Computed values

crystal, space group, method, aa component of the lattice thermal conductivity tensor at 300 K (BTE with r2SCAN force constants) [W/(m K)], b-axis lattice thermal conductivity at 300 K from the Boltzmann transport equation with r2SCAN [W/(m K)], κ_L along c at 300 K (r2SCAN-BTE) [W/(m K)], "MFP below which phonons contribute 50% of κ_lat at 300 K (r²SCAN, BTE) [nm]", mean κ_lat at 300 K with no phonon–isotope scattering (r2SCAN phonon BTE) [W/(m K)], "4-phonon to total scattering rate ratio for heat-carrying modes (phonon BTE, r2SCAN, 300 K) [%]", experimental value
perovskite barium zirconium sulfide, -, r2SCAN+rVV10, 1.97, 2.11, 1.84, 6.8, 1.99, 9.0, "thermal conductivity 1.55 W/(m K) (295 K, time-domain thermoreflectance)"
ZnBe3Te4, "P-43m, #215", r2SCAN, 24.37, 24.37, 24.37, 140.6, 27.54, 8.0, -
ordered CdSe0.8S0.2, "P3m1, #156", r2SCAN+rVV10, 4.78, 4.78, 3.84, 94.0, 4.56, 40.7, -
Ba3AlSb3, Cmce, r2SCAN+rVV10, 1.05, 1.25, 1.24, 24.2, 1.18, 6.8, -
Cs4BaSr3Sb3AsO12, P3, r2SCAN, 1.27, 1.27, 0.54, 20.2, 1.03, 9.2, -
K2NiF4-type Ba2ZrO4, -, r2SCAN, 3.95, 3.95, 2.95, 11.0, 3.63, 18.2, -
antifluorite Mg2Ge, Fm-3m, r2SCAN, 10.12, 10.12, 10.12, 14.6, 10.85, 7.9, "thermal conductivity 6.28 W/(m K) (300 K, measured total), thermal conductivity 0.1 W/(cm K) (298 K, modulated Angström method)"
CsBaSb, "P-62m, #189", r2SCAN, 0.67, 0.67, 0.61, 12.8, 0.65, 9.0, -